Simulation summary

As measured, unstrained MoP (P-6m2) has a band gap of 0 eV (a metal, no gap). When WC-type molybdenum phosphide (+1% biaxial strain in the (11-20) plane) is calculated with HSE, the calculated band gap is 0.0 eV.
When tetragonal Nb2Pt in No. 140 is calculated with GGA-PBEsol (remark: without LO-TO splitting), the highest optical phonon frequency at Γ is 268 cm-1.
We ran HSE on tetragonal Mn2Bi in No. 129 (remark: not the ground state) and found that its elastic stiffness c13 is 35.14 GPa, its elastic stiffness c33 is 98.17 GPa, its elastic stiffness c44 is 13.23 GPa, its maximum local spin moment is 4.541 μ_B, its isotropic Poisson ratio (VRH) is 0.314 and its polycrystalline longitudinal sound velocity is 3.231 km s⁻¹.
We ran rSCAN on Hf2NbBi in P4/mmm and found that its calculated band gap is 0.0 eV.
We ran r²SCAN on tetragonal ZrTa2Ru3 in No. 123 and found that its atomic volume is 16 Å³/atom.
When rhombohedral ordered Hg0.25Cd0.75S0.5Se0.5 in No. 160 is calculated with HSE, the atomic volume is 27 Å³/atom.
We ran DFT-LDA on orthorhombic Hf6Sc2In in No. 71 and found that its calculated band gap is 0.0 eV.
We ran DFT-LDA on orthorhombic Nb5Ag in No. 65 and found that its atomic volume is 17 Å³/atom.
We ran optB86b-vdW on La2PtZnN in P4/mmm and found that its calculated band gap is 0.0 eV.
We ran r²SCAN on rhombohedral RuNi2Ge4 in No. 166 (remark: without LO-TO splitting) and found that its highest optical phonon frequency at Γ is 254 cm-1.
When Hg6ZnS2Se5 in R3m (+1.12% shear strain between [0001] and [1-100]) is calculated with GGA-PBEsol (remark: without LO-TO splitting), the highest optical phonon frequency at Γ is 259 cm-1.
When orthorhombic CrAu5 in No. 47 is calculated with r²SCAN+rVV10, the near-Fermi-level density of states (DOS, window half-width ≈ 0.4 eV) is 0.312 states/eV per atom and the maximum local spin moment is 3.926 μ_B.
We ran BEEF-vdW on anti-CdI2-type dititanium oxide and found that its atomic volume is 12 Å³/atom.
We ran AM05 on L10 FePt in P4/mmm and found that its lowest Γ-point phonon frequency excluding acoustic modes (imaginary reported as negative) is 167.6 cm-1.
We ran PBEsol+SOC on cubic CeAu2Al in No. 225 (on the lattice of CeAu2In) and found that its maximum local spin moment is 0.438 μ_B and its maximum on-site orbital magnetic moment (absolute value) is 0.371 μ_B.
We ran PET-OMat-S (machine-learned potential) on hexagonal NaZnP in No. 194 and found that its lowest Γ-point phonon frequency excluding acoustic modes (imaginary reported as negative) is 54.55 cm-1.
When tetragonal Au2AgZn in No. 123 (at 12 GPa) is calculated with PET-MAD-S 1.6 (machine-learned potential), the atomic volume is 15 Å³/atom.
When TaNb3TiN5 in P3m1 is calculated with PET-OMat-S (machine-learned potential) (remark: without LO-TO splitting), the highest optical phonon frequency at Γ is 646 cm-1.
When orthorhombic Nb2Ti2CN2 in No. 44 is calculated with optB88-vdW, the E_form is -1.3 eV per atom.
In experiments on GeO2 (rutile, P42/mnm), the band gap is 4.68 eV. When α-cristobalite germanium dioxide is calculated with r²SCAN-L, the calculated band gap is 3.6 eV.
When monoclinic ordered HfSe1.5Te0.5 in No. 8 is calculated with rVV10, the K_0 is 32 GPa.
When orthorhombic B5PAs2Sb2 in No. 44 is calculated with PET-OMat-S (machine-learned potential), the E_form is 0.1 eV per atom.
As measured, PtFe3 (Pm-3m) has an ordered moment of 2.7 μB (Cu3Au type, for Fe, 4.2 K, atomically ordered). When L12 PtFe3 in Pm-3m is calculated with r²SCAN, the near-Fermi-level density of states (DOS, window half-width ≈ 0.4 eV) is 0.874 states/eV per atom, the spin polarization near the Fermi level is -73.25 %, the highest zone-center phonon frequency of the computed cell is 287.6 cm-1 and the maximum local spin moment is 3.111 μ_B.
Measurements on KNbO3 (orthorhombic perovskite, Amm2) find a formation enthalpy of -1336 kJ/mol (powder, 298 K, oxide melt solution calorimetry with thermochemical cycle). We ran r²SCAN on rhombohedral KNbO3 (potassium niobate) in No. 148 and found that its E_form is -2.7 eV per atom.
We ran vdW-DF-C09 on tetragonal LaAg4 in No. 139 and found that its near-Fermi-level density of states (DOS, window half-width ≈ 0.4 eV) is 0.426 states/eV per atom.
We ran BEEF-vdW on monoclinic ordered HfS1.5Te0.5 in No. 6 and found that its calculated band gap is 0.0 eV.
We ran PET-OMAD-S (machine-learned potential) on rhombohedral Sn6PbSi3 in No. 160 and found that its elastic stiffness c44 is 14.27 GPa, its isotropic Poisson ratio (VRH) is 0.333, its polycrystalline longitudinal sound velocity is 3.521 km s⁻¹, its transverse sound velocity v_t of the polycrystalline aggregate is 1.763 km s⁻¹ and its elastic-constant Debye temperature T_D is 188.6 K.
When Hg3PtSn8 in Pm-3m is calculated with SevenNet-l3i5 (machine-learned potential), the atomic volume is 29 Å³/atom.
When monoclinic Na2InScSeS3 in No. 6 is calculated with r²SCAN, the lowest Γ-point phonon frequency excluding acoustic modes (imaginary reported as negative) is 78.86 cm-1, the orientationally averaged electronic relative permittivity ε_r,∞ is 5.775 and the long-wavelength index of refraction (isotropic average) is 2.403.
When rhombohedral Ba2SrIn4O9 in No. 155 is calculated with GGA-PBEsol, the orientationally averaged electronic relative permittivity ε_r,∞ is 4.731, the long-wavelength index of refraction (isotropic average) is 2.175 and the linear birefringence (e-ray index minus o-ray index) is 0.046.
When cubic ScReNi4 in No. 216 is calculated with GGA-PBEsol (remark: without LO-TO splitting), the highest optical phonon frequency at Γ is 394 cm-1.
When rhombohedral Pb4CdSTe4 in No. 160 (+3.6% shear strain between [11-20] and [1-100]) is calculated with PET-OMat-S (machine-learned potential), the strain energy is 0.878 meV atom⁻¹ and the shear stress is 0.219 GPa.